Within MS0, Mg$_{2}$CdZnS$_{4}$ in R3m is found to have a volume of 22.6 Å³/atom. BaCaZn2Sn2 in P-3m1 was studied in PBEsol (remark: doubtful: it relaxed to a cell whose proportions differ from the given one's by over 8%), where its volume equals 26.3 Å³/atom. Within LDA, YOsH6 in R-3m is found to have a volume of 7.8 Å³/atom. Within vdW-DF3-opt1, MoP2 in Cmc21 (-1% biaxial strain in the (100) plane) is found to have a volume of 14.5 Å³/atom. Within LAK, CoPtSi4 in P4/mmm is found to have a volume of 14.2 Å³/atom. Within r²SCAN, Ba$_{2}$BeN$_{2}$ in I4/mmm is found to have a volume of 20.4 Å³/atom. GeSi7 in Pmm2 was studied in r²SCAN, where its volume equals 20.4 Å³/atom. Within MACE-MPA-0 (machine-learned potential), TaPtPd$_{4}$ in P2/m is found to have a volume of 15.6 Å³/atom. Ca2YN2 in C2/m was studied in HSE12s, where its volume equals 19.9 Å³/atom. BaCoSO in P2$_{1}$/m was studied in r²SCAN, where its volume equals 19.2 Å³/atom. In$_{2}$B$_{5}$N$_{4}$As$_{3}$ in Cm was studied in HSE06, where its volume equals 13.3 Å³/atom. Within r2SCAN+rVV10, tetragonal NiAgPb₄ in #123 is found to have a volume of 25.3 Å³/atom. chalcopyrite MgSiP$_{2}$ was studied in SevenNet-0 (machine-learned potential), where its volume equals 21.2 Å³/atom. In experiments on MgSiP2 (I-42d), the volume is 20.65 Å³/atom (diffraction). TiCr5 in C2/m was studied in HSE06, where its volume equals 11.8 Å³/atom. TiNiPd$_{2}$ in P4/mmm was studied in EAM (force field), where its volume equals 14.8 Å³/atom. Within rigid-ion Morse (force field), BaZrO3 in Imma (remark: doubtful) is found to have a volume of 14.8 Å³/atom. As measured, BaZrO3 (Pm-3m) has a volume of 14.73 Å³/atom (diffraction). KAgGa2S4 in I-42m was studied in mBEEF, where its volume equals 24.5 Å³/atom. Hf$_{3}$ScTi$_{4}$P$_{4}$ in I4mm was studied in HSE06, where its volume equals 16.0 Å³/atom. Within LDA, γ-MoC in P-6m2 (-2% biaxial strain in the (0001) plane) is found to have a volume of 9.7 Å³/atom. FeGa$_{2}$S$_{4}$ in C2/m was studied in rVV10, where its volume equals 19.3 Å³/atom. As measured, FeGa2S4 (P-3m1) has a volume of 19.91 Å³/atom (diffraction). Within MACE-MPA-0 (machine-learned potential), Cs$_{3}$TeO$_{4}$H in P-43m is found to have a volume of 27.0 Å³/atom. Nb$_{2}$CrMn in Fm-3m was studied in HISS, where its volume equals 14.3 Å³/atom. Sr2Ni3AuZn4 in Amm2 was studied in r²SCAN, where its volume equals 18.4 Å³/atom. Within PBEsol, CsGeSbI$_{6}$ in P312 (at 1 GPa) is found to have a volume of 43.1 Å³/atom. CaMnSi$_{2}$O$_{6}$ in R-3 was studied in r2SCAN+rVV10, where its volume equals 12.5 Å³/atom. When CaMnSi2O6 (C2/c) is measured, the volume is 11.65 Å³/atom (diffraction). Within PBEsol, YZnIn$_{5}$ in P4/mmm is found to have a volume of 23.6 Å³/atom. RbCu$_{3}$S$_{2}$ in C2/m was studied in LDA, where its volume equals 17.2 Å³/atom. In$_{5}$AlSb$_{6}$ in R3 was studied in PBEsol, where its volume equals 33.6 Å³/atom. Within PET-MAD-S 1.6 (machine-learned potential), ZrTi$_{5}$Ga$_{2}$N$_{2}$ in Amm2 is found to have a volume of 14.1 Å³/atom. RbCdCl$_{3}$ in P6$_{3}$/mmc (-1.5% biaxial strain in the (10-10) plane) was studied in PET-OMat-S (machine-learned potential), where its volume equals 30.3 Å³/atom. Measurements on unstrained RbCdCl3 (Pnma) find a volume of 26.90 Å³/atom (diffraction). CsNaCdO$_{2}$ in C2/m was studied in MACE-MPA-0 (machine-learned potential), where its volume equals 20.7 Å³/atom. Ti$_{3}$RuCd$_{2}$ in P4/mmm was studied in PBEsol, where its volume equals 16.8 Å³/atom.